Compound, Space group, expt., Method, Bulk modulus B0 [GPa]
rhombohedral CuNa3Se2, "R-3c, #167", -, r2SCAN+rVV10, 28
rhabdophane-type O4PSm, "P6_422, #181", O4PSm (P21/c): bulk modulus 127 GPa (polycrystal), r2SCAN+rVV10, 110
monoclinic CdCu2GeS2Se2, "C2, #5", -, DFT-r2SCAN, 70
Sc6SeS5, C2/m, -, DFT-r2SCAN, 99
rhombohedral LiS2Tb, "R-3m, #166", -, r2SCAN+rVV10, 54
orthorhombic RhTaTe4, "Pmn2_1, #31", -, r2SCAN+D4, 34
CrB-type GaSc, -, -, r2SCAN+rVV10, 85
monoclinic Fe2Se3V, "P2_1/m, #11", -, DFT-r2SCAN, 22
monoclinic CdMg5O6, "C2/m, #12", -, r2SCAN+rVV10, 164
orthorhombic Mg16O24Sr7Ti, "Fmm2, #42", -, DFT-r2SCAN, 115
B2 MnNi, "Pm-3m, #221", -, DFT-r2SCAN, 151
triclinic Ge7Si9, "P1, #1", -, r2SCAN+rVV10, 88